Calculated properties

hexagonal ZnTe [P63mc] (+4.5% uniaxial strain along [0001]) was studied in MACE-MPA-0 (machine-learned potential), where its average volume per atom equals 30.7 Å3/atom. In experiments on unstrained ZnTe (P63mc), the volume is 27.59 Å³/atom (diffraction).

Within RPA@r2SCAN, Pd2Ba [P6/mmm] (remark: doubtful: it includes the strain energy of another functional's geometry) is found to have an E_form of -0.47 eV/atom.

NaAsTi2O6 [C2/m] was studied in PBEsol+U, where its harmonic mean of the directional hole effective masses equals 1.208 m₀.

Within OFR2, In2AuAg [P-3m1] is found to have a DOS within ~0.2 eV of E_F of 0.411 states/eV per atom and an average electron speed at the Fermi level of 10.29 10⁵ m/s.

PtTi2S4Se2 [P3m1] was studied in optB88-vdW (remark: doubtful: it includes the strain energy of another functional's geometry), where its E_form equals -1.08 eV/atom.

Within r²SCAN, Pb5SSe3Te [R3m] is found to have an average volume per atom of 29.9 Å3/atom.

Within GGA-PBEsol, NbHfLaO6 [P-31c] (+0.5% biaxial strain in the (0001) plane) is found to have a computed band gap E_g of 3.79 eV.

Sn4PdCo2 [R-3m] was studied in r²SCAN, where its E_form equals -0.06 eV/atom.

Within r²SCAN, Sn2Cd3SSe4 [Imm2] is found to have a min. optical phonon freq. at Γ (imag. as negative) of 16.62 cm^-1, an ε_∞ (isotropic average) of 6.021 and a mean long-wavelength refractive index of 2.454.

Within DD-r2SCANH, InTlBr2Cl [P1] is found to have a computed band gap E_g of 2.59 eV.

In2Zn3O6 [R3m] (+1.5% biaxial strain in the (0001) plane) was studied in mBJ, where its computed band gap E_g equals 2.22 eV. Measurements on unstrained In2Zn3O6 (lamellar, wurtzite-type ZnO slabs interspersed with InO3 lamella, R-3m) find a band gap of 2.6 eV.

Mn3Pt2 [P4/mmm] (+2% uniaxial strain along [100]) was studied in GGA-PBEsol (remark: not the ground state; doubtful), where its min. optical phonon freq. at Γ (imag. as negative) equals 51.46 cm^-1.